Simulation summary

ordered LaGaTeSe<sub>0.5</sub>S<sub>0.5</sub> in Pm by PET-MAD-S 1.6+D3(BJ) (machine-learned potential) -> E<sub>form</sub> -1.4 eV atom⁻¹
Ti2Mo3 in C2/m by DFT-PBEsol -> calculated energy band gap 0.0 eV
LaPtNi<sub>4</sub> in Cmmm by DFT-PBEsol -> longitudinal sound speed in the polycrystalline material 4.909 km/s, polycrystalline transverse sound velocity 2.578 km/s, Debye temperature Θ<sub>D</sub> from the average sound velocity 351.8 K
FeCo3Ni2 in P3m1 by HISS -> magnetic moment per atom 1.8 μB per atom
ZnCrAlS<sub>4</sub> in Imma, neutral Al<sub>Zn</sub>, 28-site supercell, all Δμ = 0 relative to the elemental phases by hybrid DFT (HSE06) (remark: doubtful: it includes the strain energy of another functional's geometry) -> E<sub>form</sub> 0.4 eV
SrMg<sub>2</sub>InGe in I4mm, neutral Va<sub>Sr</sub>, 25-site supercell, all Δμ = 0 relative to the elemental phases by DFT (r2SCAN) -> E<sub>form</sub> 2.9 eV
SnBiSbTe<sub>4</sub>, neutral Te<sub>Sb</sub> in a sheet, calculated in a cell of 28 atoms by HISS (remark: doubtful) -> work function Φ 4.9 eV
Ga3Al3N5As in P3m1, neutral F interstitial, 48-atom cell by r²SCAN+SOC -> density of electronic states g(E) within roughly 0.4 eV on either side of the Fermi level 0.061 states/eV per atom
HfIrGe (1 0 0) in Pnma, 12.9 Å thin film by HSEsol -> calculated energy band gap 0.0 eV [experiment: bulk HfIrGe (Pnma): band gap 0 eV (a metal, no gap)]
ordered CsBr<sub>0.6</sub>I<sub>0.4</sub> in C2/m, neutral I<sub>i</sub>, calculated in a cell of 30 atoms by DFT (r2SCAN) -> largest displacement of a host atom 0.739 Å
InAlTe<sub>3</sub> (0 1 0) in P2<sub>1</sub>/c, 4.1 Å thin film by DFT (r2SCAN) -> surface energy γ 0.2 J m⁻²
TiRh3 in P63/mmc, (10-11) surface, 9.5 Å film by DFT-PBEsol -> surface energy γ 2.8 J m⁻²
Cu<sub>4</sub>PdO<sub>8</sub> in F-43m by DFT (r2SCAN) -> polycrystalline transverse sound velocity 2.378 km/s, Debye temperature Θ<sub>D</sub> from the average sound velocity 358.7 K
Co<sub>3</sub>NiSi<sub>2</sub> in Pmn2<sub>1</sub>, neutral Va<sub>Si</sub> (next to 8 Co and 2 Ni), 24-site supercell, all Δμ = 0 relative to the elemental phases by DFT-PBEsol -> E<sub>form</sub> 3.6 eV
La<sub>2</sub>Pt<sub>3</sub>InSi<sub>4</sub> in P-4m2, neutral Pt<sub>Si</sub> (site 2 of 3), 30-site supercell, all Δμ = 0 relative to the elemental phases by r²SCAN+D3(BJ) (remark: doubtful: it includes the strain energy of another functional's geometry) -> E<sub>form</sub> 1.1 eV
LaCu<sub>2</sub>GaGe (1 0 0) in P4/nmm, 8.4 Å thin film by HISS -> work function Φ 4.1 eV